Calculated properties

## Ga₂PAs (No. 8), ε_biax = +2.4% in the (010) plane
GGA-PBEsol results
volume: 22 Å3/atom

## NaTi₂CAs (No. 99)
GGA-PBEsol results
volume: 19 Å3/atom

## TiTa₅C₆ (No. 164)
r²SCAN results
volume: 11 Å3/atom

## LaScAl₂O₆ (No. 121), external pressure of 1.5 GPa
PBE+U results
volume: 10 Å3/atom

## NbW₃S₈ (No. 25)
PBE+D3(BJ) results
volume: 18 Å3/atom

## TiGeC₂ (No. 186)
PET-OMat-S (machine-learned potential) results
volume: 13 Å3/atom

## GeBiSbTe₄ (No. 119)
GGA-PBEsol results
volume: 32 Å3/atom

## SnMoSSe₃ (No. 156)
rVV10 results
volume: 23 Å3/atom

## In7PAs5Sb (R3m)
GGA-PBEsol results
volume: 29 Å3/atom

## La₃FeAl₂O₉ (No. 123), under uniaxial strain of -3% in the [001] direction
GGA-PBE results
volume: 11 Å3/atom

## cubic ScN, ε_biax = -1% in the (001) plane
GGA-PBE results
volume: 11 Å3/atom
observed: unstrained ScN (Fm-3m): volume = 11.39 Å³/atom (diffraction)

## HfSnSe₄ (No. 115)
GGA-PBEsol results
volume: 24 Å3/atom

## VNbO₄ (No. 115)
GGA-PBEsol results
volume: 10 Å3/atom

## L10 AuAg (No. 123), under uniaxial strain of +1.5% in the [100] direction
GGA-PBE results
volume: 18 Å3/atom

## GeF₂ (No. 225)
MS2 results
volume: 13 Å3/atom
observed: GeF2 (P212121): volume = 16.73 Å³/atom (diffraction)

## KBiHf₂O₆ (No. 225)
GGA-PBEsol results
volume: 14 Å3/atom

## TlSe-type TlInS2 (I4/mcm)
GGA-PBEsol results
volume: 25 Å3/atom
observed: TlInS2 (P63/mmc): volume = 23.63 Å³/atom (diffraction)

## Y₃InN₄ (No. 12), 46% unlike-species pairs, C2/m ordering
r²SCAN results
volume: 14 Å3/atom

## MoPt (No. 187), ε_biax = -2% in the (0001) plane
WC results
volume: 15 Å3/atom

## HgPtSb (No. 129), external pressure of 1.5 GPa
MACE-MPA-0 (machine-learned potential) results
volume: 21 Å3/atom

## Fe₆Co₅Ni (No. 65), ε_biax = +1% in the (100) plane
GGA-PBE results
volume: 12 Å3/atom

## Al₂InN₃ (No. 164)
PET-OMat-S (machine-learned potential) results
volume: 10 Å3/atom

## Heusler Ni₂CuSn
optB88-vdW results
volume: 14 Å3/atom
observed: volume = 13.05 Å³/atom (diffraction)

## CSiO₄ (No. 22)
SevenNet-0+D3(BJ) (machine-learned potential) results
volume: 11 Å3/atom

## Rh2NiAgAl12 (I4/mmm), at 2 GPa
MACE-MPA-0 (machine-learned potential) results
volume: 15 Å3/atom

## SbGa₂AlN₄ (No. 111)
SevenNet-l3i5 (machine-learned potential) results
volume: 13 Å3/atom

## Co3NiFe4 (Im-3m), -3% uniaxial strain along [001]
EAM (force field) results
volume: 11 Å3/atom

## BiInGa₂O₆ (No. 146)
GGA-PBE results
volume: 12 Å3/atom

## In₂PAs (No. 31)
GGA-PBEsol results
volume: 27 Å3/atom

## rocksalt CaS (No. 225)
PET-MAD-S 1.6 (machine-learned potential) results
volume: 23 Å3/atom
observed: volume = 23.03 Å³/atom (diffraction)

## ScGaO₃ (No. 12)
GGA-PBEsol results
volume: 11 Å3/atom

## KSbSe2 (P2/c), +4.5% uniaxial strain along [001]
PET-OMat-S (machine-learned potential) results
volume: 35 Å3/atom
observed: unstrained KSbSe2 (P-1): volume = 30.48 Å³/atom (diffraction)